Simulation summary

compound; space group; system; method; remark; result; experiment
HgAsSe2; No. 166; -; PET-OMat-S (machine-learned potential); -; "second-order elastic constant C44 5.68 GPa; ν_VRH 0.395; longitudinal wave velocity of the polycrystalline aggregate 3.009 km/s; transverse elastic wave velocity in the polycrystal 1.254 km/s; Debye temperature from elastic constants 146.7 K"; -
InGaAsSb; No. 25; -3% biaxial strain in the (001) plane; PET-MAD-S 1.6 (machine-learned potential); -; lowest Γ-point phonon frequency excluding acoustic modes (imaginary reported as negative) 53.51 cm^-1; -
Sn4GeSiO8; No. 156; -; r2SCAN meta-GGA; -; "crystallographic density Dx 5.157 g/cm^3; ⟨dNN⟩ 1.939 Å; a-axis lattice constant 6.799 Å; c-axis lattice parameter 5.660 Å; avg. NN distance at the Sn site (6 neighbors) 2.521 Å"; -
RuNbO4; No. 65; -; r2SCAN meta-GGA; -; magnetic moment 0.20 μB per atom; -
CdZnSeTe; No. 156; +2.25% biaxial strain in the (11-20) plane; DFT-LDA; -; conduction-band effective mass 0.06 m0; -
GeBiSbTe4; I-4m2; -; r2SCAN meta-GGA; -; V/N 32.9 Å³ per atom; -
SbB3N4; No. 25; on the lattice of AlB3N4; DFT-LDA; -; density of states within about 0.2 eV of the Fermi energy 0.362 states/eV per atom; -
PdAu; No. 166; +1% biaxial strain in the (0001) plane; r2SCAN meta-GGA; doubtful; density of states within about 0.2 eV of the Fermi energy 0.576 states/eV per atom; -
TaW3S8; No. 8; -2% biaxial strain in the (100) plane; PBE+D3(BJ); -; "d_max from Ta to its first coordination shell 2.448 Å; strain perpendicular to the (100) plane 0.845 %"; -
Ga5P3As2; No. 160; -1.5% uniaxial strain along [1-100]; PET-OMat-S (machine-learned potential); -; "elastic strain energy 1.714 meV/atom; σ (uniaxial, tension positive) -1.691 GPa"; -
MgBi2TiO6; No. 148; +1% biaxial strain in the (0001) plane; HSE06 hybrid DFT; -; calculated minimum direct band gap 3.705 eV; -
Al4MgZnS8; No. 216; -; MACE-MPA-0 (machine-learned potential); -; "polycrystalline shear modulus in the Voigt-Reuss-Hill approximation 40.43 GPa; Young's modulus E in the Hill approximation 105.6 GPa; second-order elastic constant C11 122.4 GPa; second-order elastic constant C12 74.57 GPa; second-order elastic constant C44 57.44 GPa; ν_VRH 0.306"; -
Sn5SeTe4; R-3m; -0.5% biaxial strain in the (0001) plane; MACE-MPA-0 (machine-learned potential); -; V/N 31.5 Å³ per atom; -
InGaAlSb3; No. 8; -; DFT (PBEsol); doubtful: the gap is so narrow that the bands may be inverted; conduction-band effective mass 0.02 m0; -
BiCoS3; P4mm; -2% uniaxial strain along [001]; DFT (PBEsol); doubtful; elastic strain energy 0.278 meV/atom; -
W3MoSe6Te2; No. 156; -1.5% biaxial strain in the (0001) plane; DFT-LDA; -; hole effective mass (harmonic mean over directions) 1.077 m0; -
Nb3Mn3Al2; R3m; -; rSCAN; doubtful: it includes the strain energy of another functional's geometry; formation enthalpy -0.15 eV per atom; -
MgPbO2; -; 2D sheet, +4% biaxial strain in its plane; HSE06@PBE; -; calculated minimum direct band gap 2.745 eV; -
V2S3O10; No. 15; -; r2SCAN meta-GGA; -; magnetic moment 0.27 μB per atom; -
Ge2SbAlTe5; No. 156; -1% biaxial strain in the (0001) plane; DFT-LDA; -; V/N 26.9 Å³ per atom; -
PdNi7Ge7Si; Pm; -; SevenNet-l3i5 (machine-learned potential); -; formation enthalpy -0.35 eV per atom; -
GeSi2O6; No. 21; -0.5% biaxial strain in the (001) plane; DFT (PBEsol); -; "a-axis lattice constant 5.117 Å; cell length b 9.003 Å; c-axis lattice parameter 5.704 Å; crystallographic density Dx 2.841 g/cm^3; ⟨dNN⟩ 1.629 Å; minimum first-shell coordination distance d_min of Si 1.613 Å"; -
HfZr2TiO8; No. 8; at 4 GPa; DFT (PBE); -; conduction-band effective mass 0.96 m0; -
WVC2; No. 25; +1% biaxial strain in the (001) plane; DFT (PBEsol); -; "a-axis lattice constant 2.788 Å; cell length b 2.883 Å; c-axis lattice parameter 4.899 Å; crystallographic density Dx 10.92 g/cm^3; ⟨dNN⟩ 2.149 Å; minimum first-shell coordination distance d_min of C 2.142 Å"; -
SnSi3C2Ge2; No. 6; +2.4% shear strain between [001] and [010]; DFT-LDA; -; calculated bandgap energy 0.00 eV; -
Ta2VO6; No. 113; -; DFT (PBE); -; magnetic moment 0.32 μB per atom; -
BiSbTe3; No. 12; -; PBE+D3(BJ); -; "polycrystalline shear modulus in the Voigt-Reuss-Hill approximation 23.99 GPa; Young's modulus E in the Hill approximation 59.47 GPa"; -
Ga4AlBAs6; Cm; -; MACE-MPA-0 (machine-learned potential); -; V/N 22.1 Å³ per atom; -
NbSe2; P-3m1; on the lattice of NbS2; rev-vdW-DF2; -; "density of states within about 0.2 eV of the Fermi energy 0.513 states/eV per atom; mean Fermi velocity ⟨vF⟩ 5.562 10⁵ m/s; polycrystalline shear modulus in the Voigt-Reuss-Hill approximation 58.57 GPa; Young's modulus E in the Hill approximation 146.7 GPa; second-order elastic constant C11 203.5 GPa; second-order elastic constant C12 54.13 GPa"; -
Sn5Si3; No. 1; -2.4% biaxial strain in the (001) plane; DFT (PBEsol); -; "density of states within about 0.2 eV of the Fermi energy 0.300 states/eV per atom; elastic strain energy 9.039 meV/atom; average in-plane stress (tensile positive) -2.348 GPa"; -
Ba2TiZrO6; No. 123; at 6 GPa; HSE03; -; calculated bandgap energy 3.03 eV; Ba2TiZrO6 (alloy, Pm-3m) at ambient pressure: band gap = 3.3 eV (diffuse reflectance)
CsCl-type RuSi; -; -; DFT (PBE); without LO-TO splitting; maximum zone-center phonon frequency (no LO-TO splitting) 224 cm^-1; -